When Eu2SiO4 (Pnma) is measured, the volume is 14.10 Å³/atom (diffraction). We ran r²SCAN on europium(II) orthosilicate (Eu<sub>2</sub>SiO<sub>4</sub>) (Ama2, #40) and found that its mean atomic volume is 14.5 Å3/atom.

We ran r²SCAN on MnVN<sub>2</sub> (P4/mmm, #123) and found that its mean atomic volume is 9.1 Å3/atom.